{"formula": "monoclinic AlScO3", "sg": "Cm", "case": "-1% isotropic strain within the (100) plane", "xc": "DFT-PBE", "volume [Å³/atom]": 11.4, "experiment": "unstrained AlScO3 (Pnma): volume = 9.30 Å³/atom (293 K, diffraction)"}
{"formula": "L10 FeNi", "sg": "P4/mmm", "case": "+2% isotropic strain within the (110) plane", "xc": "DFT (LDA)", "magnetic moment per atom [Bohr magnetons per atom]": 1.47, "experiment": "unstrained Fe0.5Ni0.5 (alloy, Fm-3m): saturation moment per atom = 1.69 μB (experimental value quoted from Swartzendruber et al.)"}
{"formula": "tetragonal GaAgSeTe", "sg": "P4/mmm", "xc": "DFT-r2SCAN", "formation energy from the elements [eV per atom]": -0.19}
{"formula": "monoclinic ordered Ga0.5ScAl0.5BN3", "sg": "Cm", "case": "uniaxially strained by -1% along [100]", "xc": "DFT-PBE", "maximum first-shell bond length around scandium [Å]": 2.584, "mean ε_trans [%]": 0.251}
{"formula": "orthorhombic CdCsI2Br", "sg": "Pmmm", "xc": "DFT-PBEsol", "volume [Å³/atom]": 37.7}
{"formula": "MnP-type FeAs", "xc": "DFT-r2SCAN", "remark": "doubtful", "density of states within about 0.2 eV of the Fermi energy [states/eV per atom]": 0.088}
{"formula": "hexagonal GeO2", "sg": "P63/mmc", "xc": "DFT-PBE", "volume [Å³/atom]": 21.4, "experiment": "GeO2 (P42/mnm): volume = 9.26 Å³/atom (diffraction)"}
{"formula": "orthorhombic BN", "sg": "Fmm2", "xc": "DFT-r2SCAN", "remark": "doubtful: it includes the strain energy of another functional's geometry", "relative energy E_rel (reference: R3m structure) [meV/atom]": 1.27}
{"formula": "Na2GdAgI6", "sg": "R3", "xc": "PBE+U", "volume [Å³/atom]": 38.7}
{"formula": "rutile NbO2", "sg": "P42/mnm", "xc": "DFT-PBEsol", "volume [Å³/atom]": 11.7, "experiment": "NbO2 (I41/a): volume = 11.72 Å³/atom (diffraction)"}
{"formula": "tetragonal AlIn2As3", "sg": "I-4m2", "xc": "DFT-PBE", "G_Hill [GPa]": 29.27, "modulus of elasticity (Hill average) [GPa]": 74.42, "C11 [GPa]": 99.96, "C12 [GPa]": 22.64, "C13 [GPa]": 40.95, "C33 [GPa]": 79.21}
{"formula": "N-phase NbNaO3", "xc": "DFT-PBE", "theoretical density [g/cc]": 4.404, "mean nearest-neighbour distance [Å]": 2.002, "a [Å]": 5.546, "lattice parameter c [Å]": 13.92, "⟨d_NN⟩ (Na site, 6-fold coordination) [Å]": 2.497, "experiment": "a = 5.481, c = 13.685 Å (12 K, neutron powder diffraction); NbNaO3 (orthorhombic, Pbcm): density = 4.55 g/cm³"}